Computed values

SnS (Amm2) by r2SCAN+rVV10 -> a-axis lattice constant 3.916 Å, cell length b 9.403 Å, length of lattice vector c 8.355 Å
(11-20)-oriented trigonal CeAl2Ge2 surface (#164), 8.5 Å slab by r2SCAN -> N(E) within ~0.2 eV of E_F 0.652 states/eV per atom, largest local spin magnetic moment μ_spin 1.136 μ_B
triclinic Au5In6Sb4 (#1) by r2SCAN -> N(E) within ~0.4 eV of E_F 0.359 states/eV per atom
tetragonal LiCd2InTe4 (#121) by HSE06 -> calculated maximum bandgap in the neighbourhood of the Fermi energy 1.903 eV, calculated occupied-unoccupied gap 1.903 eV
CaMg8Rh4 (C2/m), neutral Rh interstitial, 26-atom cell by r2SCAN -> largest host-atom relaxation distance 0.370 Å
(001)-oriented tetragonal RhGa4 surface (#114), 13.0 Å slab by optB86b-vdW -> N(E) within ~0.2 eV of E_F 0.304 states/eV per atom
(100)-oriented tetragonal DyAu2Al2 surface (#129), 4.3 Å slab by PBEsol -> mean nearest-neighbour distance 2.583 Å, z_max − z_min of the slab's atomic positions 2.879 Å, minimum nearest-neighbour distance 2.457 Å
Zr4CoCu3 (Pmm2) by rMS-RPBEl -> N(E) within ~0.4 eV of E_F 0.972 states/eV per atom
(100)-oriented monoclinic BeAs2 surface (#14), 8.4 Å slab by PBEsol+D3(BJ) -> EA 3.7 eV
orthorhombic ScHfPt4Si2 (#38) by PBEsol -> N(E) within ~0.4 eV of E_F 0.331 states/eV per atom
trigonal In6Ga2N5As3 (#156), neutral missing indium atom (VIn) (site 3 of 6), 48-atom supercell, referenced to the pure elements by BEEF-vdW (remark: doubtful: it includes the strain energy of another functional's geometry) -> energy of formation 4.3 eV
(010)-oriented monoclinic BaAgSbSe3 surface (#11), 12.7 Å slab by optPBE-vdW (remark: doubtful: it includes the strain energy of another functional's geometry) -> surface energy σ 0.5 J/m^2
(10-11)-oriented trigonal Cu2SnP2 surface (#164), 5.9 Å slab by r2SCAN -> work function φ 4.7 eV
orthorhombic ordered Hf0.5Zr0.5NiGe (#31) by r2SCAN -> volume 15 Å^3/atom
(110)-oriented tetragonal CdO surface (#87), 12.8 Å slab by PBEsol -> IP 5.7 eV
Pd5Au (C2/m), (010) surface, 4.1 Å film by PBEsol (remark: doubtful) -> N(E) within ~0.2 eV of E_F 2.283 states/eV per atom
(100)-oriented monoclinic MgCu5 surface (#12), 3.9 Å slab by r2SCAN+D3(BJ)-ATM (remark: doubtful: it includes the strain energy of another functional's geometry) -> surface energy σ 2.0 J/m^2
(110)-oriented tetragonal Ca5Au4Ge surface (#123), 5.0 Å slab by HISS (remark: doubtful: it includes the strain energy of another functional's geometry) -> surface energy σ 0.6 J/m^2
monoclinic HgIn2Se2Te2 (#5) by TM -> calculated maximum bandgap in the neighbourhood of the Fermi energy 0.673 eV, calculated occupied-unoccupied gap 0.673 eV
hexagonal GdInO3, manganese-for-indium substitution (MnIn), sublattice concentration 1/6 by r2SCAN -> total magnetic moment per cell 46 μ_B, largest local spin magnetic moment μ_spin 6.927 μ_B
monoclinic wolframite ScNbO4, rhenium-for-niobium substitution (ReNb), x_Re = 25% by r2SCAN -> calculated maximum bandgap in the neighbourhood of the Fermi energy 2.124 eV, calculated occupied-unoccupied gap 0.532 eV; vs observed: ScNbO4 (P2/c): optical gap = 4.8 eV (from a fit with excitons, not a Tauc plot, at room temperature, by diffuse reflectance, on a powder)
rhombohedral Zr2Al2Si2C5 (#166), gallium-for-aluminum substitution (GaAl), x_Ga = 12.5% by r2SCAN -> a-axis lattice constant 3.281 Å, length of lattice vector c 40.76 Å, mean distance between the dopant and its 3 nearest neighbours 1.939 Å, relative variation of the volume per atom 0.395 %
monoclinic HfSeTe (#11) by HSEsol -> calculated direct gap E_g,dir 0.513 eV
tetragonal Sc5CoZn4 (#123), aluminum-for-zinc substitution (AlZn) (8-fold site), sublattice concentration 1/16 by r2SCAN+rVV10 -> N(E) within ~0.4 eV of E_F 0.649 states/eV per atom, spin polarization near E_F 4.63 %, largest local spin magnetic moment μ_spin 1.420 μ_B